Crystal & Space group & System & observed & Method & Remark & Result \\
\hline
monoclinic Ba$_2$AgAuO$_4$ & C2/m & [100]–[001] shear strain: +3.38% & - & rev-vdW-DF2 & - & lowest optical phonon at the zone centre (negative if imaginary) 42.09 cm⁻¹ \\
BaSn2 & P-3m1 & - & - & SevenNet-0 (machine-learned potential) & - & lowest optical phonon at the zone centre (negative if imaginary) 57.61 cm⁻¹ \\
tetragonal BeCdSi$_2$As$_4$ & I$\bar{4}$ & - & - & DFT-PBEsol & - & elastic constant C13 54.52 GPa; elastic constant C33 113.0 GPa; elastic constant C44 54.68 GPa; Poisson's ratio (Hill average) 0.257; longitudinal speed of sound in a polycrystal 5.274 km/s; transverse speed of sound in a polycrystal 3.015 km/s \\
orthorhombic HgP$_2$ & Pna2$_1$ & - & - & DFT-r2SCAN & - & lattice constant a 9.870 Å; lattice constant b 5.443 Å; lattice constant c 5.152 Å; density 6.300 g/cm³; mean distance to the nearest neighbour 2.287 Å; mean distance from P to its 2 nearest neighbours 2.193 Å \\
SnHgPb$_{3}$Te$_{5}$ & R3m, no. 160 & - & - & DFT-PBEsol & without LO-TO splitting & highest zone-center phonon 128 cm⁻¹ \\
Hf4CoAl & I422 & - & - & PET-OMat-S (machine-learned potential) & - & formation energy -0.2 eV per atom \\
B2 LaIn & - & - & - & DFT-PBEsol & - & bulk modulus 54 GPa \\
SiGe & P3m1 & at 4.5 GPa & Si0.5Ge0.5 (diamond-type random alloy, Fd-3m): highest zone-centre phonon 490 cm⁻¹ (film, 300 K, Raman scattering) & DFT-PBEsol & without LO-TO splitting & highest zone-center phonon 427 cm⁻¹ \\
orthorhombic beryllium silicon nitride & - & under biaxial strain of +0.8% in the (001) plane & - & EV93 & - & calculated smallest direct gap 5.799 eV \\
trigonal SrCaCu$_2$Ga$_2$ & P$\bar{3}$m1 & - & - & DFT-HSE06 & - & volume 23 Å³ per atom \\
monoclinic Pb$_4$At$_5$I$_3$ & Cm & - & - & rVV10 & - & shear modulus (Hill average) 7.11 GPa; Young's modulus (Hill average) 18.72 GPa; highest zone-centre vibration of the computed cell 112.5 cm⁻¹; energy of mixing from PbAt2 and PbI2 in the P63mc structure 0.630 meV/atom; Poisson's ratio (Hill average) 0.317; hole mass (harmonic mean over directions) 0.476 m_e \\
La2YO3 & P-3m1 & - & - & DFT-PBEsol & - & density of states within about 0.2 eV of the Fermi level 0.448 states/eV per atom \\
SnPbGe7Si & Cm & - & - & DFT-r2SCAN & - & density of states within about 0.4 eV of the Fermi level 0.060 states/eV per atom; highest zone-centre vibration of the computed cell 374.9 cm⁻¹; energy of mixing from Sn2Ge7Si and Pb2Ge7Si in the Cm structure 1.575 meV/atom \\
rhombohedral SnIn$_2$Se$_2$Te$_2$ & R3m & - & - & r²SCAN+rVV10 & - & lowest optical phonon at the zone centre (negative if imaginary) 29.62 cm⁻¹ \\
tetragonal Ca$_2$OTe & P4/nmm & - & - & PET-OMAD-S (machine-learned potential) & without LO-TO splitting & highest zone-center phonon 417 cm⁻¹ \\
tetragonal Nb$_2$MoRu$_4$Ag & P4/mmm & - & - & BEEF-vdW & - & density of states within about 0.2 eV of the Fermi level 0.852 states/eV per atom \\
ScPtF6 & P-1 & - & - & optB88-vdW & - & calculated band gap 0.0 eV \\
cubic CaIn$_2$O$_4$ (calcium indate) & Fd$\bar{3}$m & under biaxial strain of -1.2% in the (001) plane & - & DFT-r2SCAN & - & lowest optical phonon at the zone centre (negative if imaginary) 91.80 cm⁻¹ \\
hexagonal AgAuI$_2$ & P6$_3$/mmc & constrained to the KAuI$_2$ lattice & - & DFT-r2SCAN & - & lowest optical phonon at the zone centre (negative if imaginary) -53.10 cm⁻¹; mean electronic relative permittivity 3.579; long-wavelength refractive index (mean over directions) 1.892 \\
orthorhombic Ba$_2$MnCo$_3$Sb$_4$ & C222 & - & - & PET-OMat-S (machine-learned potential) & - & formation energy -0.3 eV per atom \\
orthorhombic TiNi$_2$Si$_2$ & Fmmm & - & - & DFT-r2SCAN & - & calculated band gap 0.0 eV \\
rhombohedral CdCN$_2$ (cadmium cyanamide) & R$\bar{3}$m & [0001]–[11$\bar{2}$0] shear strain: +1.5% & - & DFT-PBEsol & - & lowest optical phonon at the zone centre (negative if imaginary) 187.7 cm⁻¹ \\
Cd2Hg3S3Se2 & Imm2 & +1.2% biaxial strain in the (001) plane & - & SCAN+rVV10 & - & calculated band gap 0.0 eV \\
hexagonal TaVB$_4$ & P6/mmm & (2,2) superlattice & - & PET-OMat-S (machine-learned potential) & - & volume 9 Å³ per atom \\